{"compound": "MgZn5O6", "space_group": "P3m1", "system": "+2% biaxial strain in the (0001) plane, other dimensions held", "method": "DFT (PBE)", "direction-averaged hole mass m_h (harmonic mean) [m0]": 0.647}
{"compound": "face-centered cubic ruthenium", "method": "DFT (PBE)", "electronic density of states at the Fermi level N(E_F) [states/eV per atom]": 1.113, "avg. Fermi velocity v_F [10⁵ m/s]": 6.626, "Hill shear modulus [GPa]": 190.0, "Hill-averaged Young's modulus [GPa]": 473.0, "single-crystal elastic constant C11 [GPa]": 476.9, "single-crystal elastic constant C12 [GPa]": 224.4, "measured": "Ru (hcp, P63/mmc): shear modulus = 170 GPa (298 K, annealed), Young's modulus = 413.8 GPa"}
{"compound": "quartz (silica)", "space_group": "P3221, No. 154", "system": "-2% strain applied along the [0001] axis", "method": "DFT (PBEsol)", "ε(0)": 5, "measured": "unstrained SiO2 (quartz, P3121): static permittivity = 4.5 (at 1.8 GHz)"}
{"compound": "tantalum molybdenum nitride (TaMo2N3)", "space_group": "P-6m2, No. 187", "method": "DFT (PBEsol)", "remark": "without LO-TO splitting", "highest optical phonon frequency at Γ [cm-1]": 621}
{"compound": "GeSc2Se2Te2", "space_group": "R3m, No. 160", "method": "DFT (PBEsol)", "ΔE_f [eV atom⁻¹]": -0.4}
{"compound": "PtNi3Al4 intermetallic", "space_group": "P4/mmm, No. 123", "method": "DFT (PBEsol)", "cell volume per atom [Å3/atom]": 12}
{"compound": "Sn3Si5C4Ge4", "space_group": "Pm, No. 6", "method": "DFT (PBE)", "N(E) within ~0.4 eV of E_F [states/eV per atom]": 0.289}
{"compound": "BaF2 (barium fluoride)", "space_group": "Pnma, No. 62", "system": "in the unit cell of PbF2", "method": "DFT (PBEsol)", "calculated energy band gap [eV]": 7.1, "measured": "unstrained BaF2 (Fm-3m): band gap = 10.6 eV"}
{"compound": "ScNi6Al6 intermetallic", "space_group": "Immm, No. 71", "method": "DFT (PBE)", "cell volume per atom [Å3/atom]": 13}
{"compound": "lead tin bromide (PbSnBr6)", "space_group": "R3, No. 146", "method": "PBE+D3", "lowest zone-centre optic mode frequency (negative when imaginary) [cm-1]": 29.49}
{"compound": "Mg2BrCl3", "space_group": "Pm, No. 6", "method": "PBE+D3(BJ)", "energy relative to the ordered Cm structure [meV/atom]": -0.068}
{"compound": "copper indium gallium sulfide (Cu2InGaS4)", "space_group": "I-4, No. 82", "method": "DFT-LDA", "cell volume per atom [Å3/atom]": 19}
{"compound": "MnSe (manganese selenide)", "space_group": "P63/mmc, No. 194", "method": "DFT (PBEsol)", "largest on-site spin moment [μB]": 3.847}
{"compound": "Ti2Se3S", "space_group": "Cm, No. 8", "method": "r²SCAN+rVV10", "cell volume per atom [Å3/atom]": 21}
{"compound": "TiGeSi", "space_group": "Fdd2, No. 43", "system": "+1.5% strain applied along the [010] axis", "method": "r2SCAN meta-GGA", "cell volume per atom [Å3/atom]": 15}
{"compound": "Ag3Cl2Br", "space_group": "P-6m2", "method": "MS2", "m_e* [m0]": 0.26}
{"compound": "Pt4SeS7", "system": "nanosheet", "method": "GLLB-SC", "m_e* [m0]": 0.85}
{"compound": "chromium molybdenum boride (CrMoB8)", "space_group": "C2/m, No. 12", "system": "biaxially strained by +3% in the (010) plane", "method": "DFT (PBE)", "N(E) within ~0.2 eV of E_F [states/eV per atom]": 0.091}
{"compound": "barium strontium fluoride (BaSr3F8)", "space_group": "R-3m, No. 166", "method": "PET-MAD-S 1.6+D3(BJ) (machine-learned potential)", "bulk modulus B_0 [GPa]": 71}
{"compound": "indium gallium arsenide (InGa2As3)", "space_group": "P63mc, No. 186", "method": "DFT (PBE)", "cell volume per atom [Å3/atom]": 26}
{"compound": "NiWO4 (nickel tungstate)", "space_group": "P2/c, No. 13", "system": "+1.2% strain applied along the [100] axis", "method": "BLYP", "net magnetization [μB/atom]": 0.3}
{"compound": "MnO2 (manganese dioxide)", "space_group": "P42nm, No. 102", "system": "+1% strain applied along the [110] axis", "method": "PBE+U", "remark": "doubtful", "m_e* [m0]": 0.61}
{"compound": "Mg4Te3Se", "space_group": "P-43m, No. 215", "method": "DFT (PBE)", "ΔE_f [eV atom⁻¹]": -1.0}
{"compound": "zinc-blende SiGe", "method": "r2SCAN meta-GGA", "remark": "without LO-TO splitting", "highest optical phonon frequency at Γ [cm-1]": 416, "measured": "Si0.5Ge0.5 (diamond-type random alloy, Fd-3m): highest zone-centre phonon = 490 cm⁻¹ (film, 300 K, Raman scattering)"}
{"compound": "GeSn4", "space_group": "R-3m", "system": "-1.2% uniaxial strain along [010]", "method": "DFT (PBEsol)", "cell volume per atom [Å3/atom]": 32}
{"compound": "Cr2F5 (chromium(II,III) fluoride)", "space_group": "C2/c, No. 15", "method": "DFT (PBEsol)", "remark": "doubtful: it includes the strain energy of another functional's geometry", "ΔE_f [eV atom⁻¹]": -2.4}
{"compound": "AlB2P2As", "space_group": "Imm2, No. 44", "system": "-3% strain applied along the [010] axis", "method": "HSE06@PBE", "remark": "doubtful: the step to a band edge, which was taken from another method's bands, may not hold here", "calculated energy band gap [eV]": 1.0}
{"compound": "CdGa2Se4", "space_group": "Fd-3m", "method": "DFT-LDA", "remark": "doubtful: the gap is so narrow that the bands may be crossed or inverted", "calculated smallest direct gap [eV]": 0.306, "measured": "CdGa2Se4 (I-4): smallest direct gap = 2.41 eV (optical absorption)"}
{"compound": "Pt4GeSi3", "space_group": "Cmc21", "system": "-1% biaxial strain in the (001) plane", "method": "r2SCAN meta-GGA", "a-axis lattice constant [Å]": 7.205, "b lattice parameter [Å]": 11.90, "lattice parameter c [Å]": 5.710, "density [g/cm^3]": 12.72, "mean nearest-neighbour distance [Å]": 2.429, "shortest bond length from Pt to its first coordination sphere [Å]": 2.415}
{"compound": "barium hafnium titanium oxide (Ba3HfTi2O9)", "space_group": "Cmmm, No. 65", "system": "-1% strain applied along the [100] axis", "method": "DFT (PBE)", "calculated smallest direct gap [eV]": 2.128}
{"compound": "ZrSSe", "system": "nanosheet, in-plane strain: +2%, biaxial", "method": "DFT (PBE)", "lowest zone-centre optic mode frequency (negative when imaginary) [cm-1]": 102.1}
{"compound": "3C-SiC", "space_group": "F-43m", "system": "-1% uniaxial strain along [001]", "method": "GLLB-SC", "calculated smallest direct gap [eV]": 5.554, "measured": "unstrained SiC (3C, F-43m): smallest direct gap = 6.0 eV (298 K)"}